DFT results

formula, space group, system, theory, remark, cell volume per atom [Å^3/atom], observed
Fe4NiGa2, R-3m, -, PET-OMat-S (machine-learned potential), -, 12.0, -
Ti4FeAu3, P4/mmm, +0.75% biaxial strain in the (110) plane, EAM (force field), -, 17.0, -
wurtzite MgS, P63mc, started as wurtzite, DFT (PBEsol), -, 22.5, MgS (Fm-3m): volume = 17.61 Å³/atom (diffraction)
PtAg3, P63/mmc, started as P63/mmc, DFT (PBEsol), -, 17.7, -
AgAlZr2O6, Pmm2, -, DFT (PBEsol), -, 13.3, -
TiSrO₃, "I4/m, #87", -, PET-OMAD-S (machine-learned potential), -, 14.0, TiSrO3 (Pm-3m): volume = 11.91 Å³/atom (diffraction)
SnNi₆Sr₂, "C2/m, #12", -1% strain applied along the [100] axis, DFT (PBEsol), -, 16.2, -
wadsleyite-type Zn₂SiO₄, -, biaxially strained by +1.5% in the (001) plane, DFT (PBEsol), -, 10.1, unstrained Zn2SiO4 (Imma): volume = 9.90 Å³/atom (diffraction)
TaGe₂, "Fddd, #70", -, DFT (r2SCAN), -, 18.1, TaGe2 (P6222): volume = 15.79 Å³/atom (diffraction)
TlLiKAs, "R3m, #160", -, MACE-MPA-0 (machine-learned potential), -, 29.2, -
NpCo2Ge2, I4/mmm, -, DFT (PBEsol), doubtful, 15.2, -
InZn₃Y₄, "R3̄m, #166", biaxially strained by +1% in the (112̄0) plane, DFT (PBEsol), -, 23.1, -